rhombohedral Sr₂TlInI₆ (R3), neutral Va_{Sr} defect (site 1 of 2), periodic cell with 30 atoms
functional: mBJ
remark: doubtful
calculated widest gap near the Fermi level: 2.016 eV

tetragonal Zn₄SSe₃ (I4̄2m), P_{Se} defect (site 2 of 2), 1 of 12 replaced
functional: DFT-HSE06
calculated widest gap near the Fermi level: 2.521 eV
calculated gap between filled and empty levels: 0.000 eV

SrAcO2I (I4mm)
functional: SCAN
calculated widest gap near the Fermi level: 3.638 eV
calculated gap between filled and empty levels: 3.638 eV

monoclinic W₃MoS₅Te₃ (Pm), Cl_{S} defect (site 4 of 5), 1 of 10 replaced
functional: HSE12s
remark: doubtful
calculated widest gap near the Fermi level: 0.374 eV
net spin moment of the cell: 1 μB
largest spin moment on one atom: 0.370 μB

hexagonal MoTe₂, Se_{Te} defect, Se doping level: 6.25%
functional: RS-DDH
calculated widest gap near the Fermi level: 1.066 eV
calculated gap between filled and empty levels: 1.066 eV
experiment: undoped MoTe2 (2H, P63/mmc): band gap 1.0 eV (indirect, bulk)

cubic Hf₃N₄, Ba_{Hf} defect, 1 of 12 replaced
functional: r²SCAN+rVV10
calculated widest gap near the Fermi level: 1.585 eV
calculated gap between filled and empty levels: 1.585 eV
experiment: undoped Hf3N4 (cubic Th3P4 type, I-43d): band gap 1.8 eV (nearly direct; spectroscopy combined with theory, soft X-ray spectroscopy)

rhombohedral CsRb₂YI₆ (R3), Br_{I} defect (site 1 of 2), 1 of 18 replaced
functional: RS-DDH
calculated widest gap near the Fermi level: 6.100 eV
calculated gap between filled and empty levels: 6.100 eV

monoclinic Pb₃SSe₂ (C2/c), Te_{S} defect, 1 of 6 replaced
functional: OFR2
calculated widest gap near the Fermi level: 0.536 eV
calculated gap between filled and empty levels: 0.536 eV

B20 RuSi
functional: r²SCAN+rVV10
calculated widest gap near the Fermi level: 0.298 eV
calculated gap between filled and empty levels: 0.298 eV
experiment: band gap 0.26 eV (electrical transport)

rhombohedral ZnAl₂SnO₆ (R3), Pb_{Sn} defect, 1 of 4 replaced
functional: DFT (LDA)
calculated widest gap near the Fermi level: 2.043 eV
calculated gap between filled and empty levels: 2.043 eV

orthorhombic InAl₃N₄ (Amm2), neutral Va_{N} defect (next to 3 Al and 1 In), periodic cell with 32 atoms
functional: RS-DDH
remark: doubtful: the moment doesn't fit the electron count, so bands are partly filled on this k-mesh
calculated widest gap near the Fermi level: 2.364 eV
calculated gap between filled and empty levels: 0.000 eV
net spin moment of the cell: 0.750 μB
largest spin moment on one atom: 0.066 μB

triclinic V₂O₅ (P1̄)
functional: r²SCAN+rVV10
calculated widest gap near the Fermi level: 2.048 eV
calculated gap between filled and empty levels: 2.048 eV
experiment: V2O5 (Pmmn): band gap 2.3 eV

Y3Sc2InN6 (P2/m)
functional: DFT-HSE06
calculated widest gap near the Fermi level: 1.459 eV
calculated gap between filled and empty levels: 1.459 eV

trigonal InAl₅As₃Sb₃ (P3m1)
functional: DFT-HSE06
calculated widest gap near the Fermi level: 1.006 eV
calculated gap between filled and empty levels: 1.006 eV

triclinic CsAg₃Br₆ (P1), neutral Va_{Ag} defect (6-fold site), periodic cell with 30 atoms
functional: DFT-r2SCAN
remark: doubtful: the moment doesn't fit the electron count, so bands are partly filled on this k-mesh
calculated widest gap near the Fermi level: 2.605 eV
calculated gap between filled and empty levels: 0.000 eV

trigonal InAl₃PAs₃ (P3m1)
functional: DD-RSH-CAM
calculated widest gap near the Fermi level: 1.827 eV
calculated gap between filled and empty levels: 1.827 eV

Zn₂SiO₄ phase II, Mn_{Zn} defect, 1 of 12 replaced
functional: DFT-HSE06
calculated widest gap near the Fermi level: 3.561 eV
calculated gap between filled and empty levels: 3.561 eV
net spin moment of the cell: 5 μB
largest spin moment on one atom: 4.296 μB
experiment: undoped Zn2SiO4 (willemite, R-3): band gap 5.4 eV

monoclinic In₂Ga₅P₄As₃ (Cm), neutral Va_{Ga} defect (site 4 of 5), periodic cell with 28 atoms
functional: DFT-PBEsol
calculated widest gap near the Fermi level: 0.610 eV
calculated gap between filled and empty levels: 0.000 eV

orthorhombic RbKAuSb (Amm2), Sn_{Sb} defect (10-fold site), 1 of 8 replaced
functional: DFT-HSE06
calculated widest gap near the Fermi level: 0.572 eV
calculated gap between filled and empty levels: 0.531 eV
net spin moment of the cell: 1 μB
largest spin moment on one atom: 0.183 μB

spinel GeCu₂O₄ (I4₁/amd), Mn_{Cu} defect, 1 of 8 replaced
functional: TPSSh
remark: not the ground state
calculated widest gap near the Fermi level: 1.201 eV
calculated gap between filled and empty levels: 0.000 eV
net spin moment of the cell: 10 μB
largest spin moment on one atom: 3.684 μB

In3P2As (C2)
functional: DFT-HSE06
calculated widest gap near the Fermi level: 1.001 eV
calculated gap between filled and empty levels: 1.001 eV

Zn7S6Se (Cm)
functional: revM11
calculated widest gap near the Fermi level: 7.980 eV
calculated gap between filled and empty levels: 7.980 eV

cubic BP, Cr_{B} defect, 1 of 27 replaced
functional: DFT-HSE06
calculated widest gap near the Fermi level: 0.794 eV
calculated gap between filled and empty levels: 0.000 eV
net spin moment of the cell: 3 μB
largest spin moment on one atom: 2.971 μB
experiment: undoped BP (F-43m): band gap 2.0 eV (298 K)

orthorhombic Mg₂SiO₄ (Cmc2₁), C_{O} defect (site 1 of 4), 1 of 24 replaced
functional: DFT-HSE06
calculated widest gap near the Fermi level: 3.182 eV
calculated gap between filled and empty levels: 2.812 eV
experiment: undoped Mg2SiO4 (forsterite, Pnma): band gap 8.8 eV (298 K, approximate value)